First-principles data

crystal & symmetry & case & functional & remark & result & experiment \\
\hline
cubic gallium phosphide & - & (110) surface plane, 7.8 Å film & PBE0@PBE & - & calculated band gap 2.62 eV & bulk GaP (cubic, F-43m): band gap 2.26 eV (300 K) \\
HfO2 & P42/nmc & neutral O vacancy, 24-atom cell, O-rich & r²SCAN & - & formation energy 6.73 eV & - \\
AgCuCl₂ & P3m1, No. 156 & (11-20) surface plane, 5.9 Å film & HSE & - & electron affinity 3.64 eV & - \\
Ag₂O (silver oxide) & P4₂/nnm, No. 134 & under -0.8% of biaxial strain in the (001) plane & GGA-PBEsol & - & lattice constant a 4.666 Å; lattice constant c 4.779 Å & - \\
orthorhombic dicobalt silicide & - & - & GGA-PBE & - & density of states within about 0.4 eV of the Fermi level 0.972 states/eV per atom; spin polarisation near the Fermi level -7.84 %; largest spin moment on one atom 0.421 μB & - \\
C11b Hf₂Cu & - & - & SevenNet-l3i5 (machine-learned potential) & - & volume 18.7 Å³/atom & volume 18.64 Å³/atom (diffraction) \\
In₂AlAs₃ & I-4m2, No. 119 & (100) surface plane, 4.2 Å film & GGA-PBEsol & - & surface energy 0.53 J/m2 & - \\
ordered Hf₀.₅Ti₀.₅O₂ & I4₁/a, No. 88 & - & r²SCAN & - & volume 10.6 Å³/atom & - \\
RhCo3Ni & Imm2 & - & r2SCAN+rVV10 & - & net magnetic moment 1.42 μB/atom & - \\
ordered AlSb₀.₂₅P₀.₂₅As₀.₅ & Pm, No. 6 & - & PET-OMat-S (machine-learned potential) & - & volume 24.3 Å³/atom & - \\
CoMgCr₄O₈ & F-43m, No. 216 & - & r²SCAN & not the ground state & largest spin moment on one atom 2.913 μB & - \\
ordered Sn₀.₅Ge₁.₅SiN₄ & Pm, No. 6 & indium-on-germanium substitution (InGe) (site 2 of 3), 1 in 6 & HSE & - & calculated widest gap near the Fermi level 2.582 eV; calculated gap between filled and empty levels 0.055 eV; net spin moment of the cell 1 μB; largest spin moment on one atom 0.417 μB & - \\
ScZnAlO₄ & R3m, No. 160 & - & GGA-PBE & doubtful & hole mass (harmonic mean over directions) 1.971 m_e & - \\
ordered AlP₀.₇₅Sb₀.₂₅ & Pmm2, No. 25 & - & GGA-PBE & doubtful & static dielectric constant 11.5 & - \\
InAlO3 & R32 & neutral Al vacancy, 40-atom cell, from the pure elements & GGA-PBE & - & formation energy 11.29 eV & - \\
alpha-calcium fluoride & - & (111) surface plane, 9.4 Å film & HSE06@PBE & - & calculated smallest direct gap 8.962 eV & bulk CaF2 (fluorite, Fm-3m): smallest direct gap 11.7 eV (single crystal, Γ15-Γ1 interband transition, above exciton peak, reflection spectra) \\
WRe₂O₉ & P4/mmm, No. 123 & nitrogen-on-oxygen substitution (NO) (site 1 of 4), 11.1% N & r²SCAN & - & lattice constant a 3.756 Å & - \\
In₆PN₅ & P31m, No. 157 & (10-10) surface plane, 16.4 Å film & LDA & - & electron affinity 5.10 eV & - \\
Sc₆Se₃TeS₅ & - & two-dimensional structure & PET-OMAD-S+D3(BJ) (machine-learned potential) & doubtful: the cell and its end members may not have kept one structure & energy of mixing from Sc2SeTe2 and Sc2SeS2 as such sheets -1.677 meV/atom & - \\
ordered Hf₀.₅Zr₀.₅O₂ & Pc, No. 7 & (010) surface plane, 10.6 Å film & GGA-PBE & - & electron affinity 3.05 eV & - \\
TaNb2C3 & Immm & (010) surface, 6.7 Å film & GGA-PBEsol & - & work function 3.62 eV & - \\
ordered Sb₂S₁.₅Se₁.₅ & P2₁/m, No. 11 & - & r2SCAN+D3(BJ) & - & lattice constant a 11.35 Å; lattice constant b 3.910 Å; lattice constant c 11.75 Å; density 5.223 g/cm³; mean distance to the nearest neighbour 2.564 Å; β of the conventional cell 90.77 ° & - \\
hexagonal Na3Bi & P63/mmc & (0001) surface, 9.6 Å film & WC & doubtful: it includes the strain energy of another functional's geometry & surface energy 0.26 J/m2 & - \\
In3GaAlP2As3 & Cm & - & LDA & - & hole mass (harmonic mean over directions) 0.339 m_e & - \\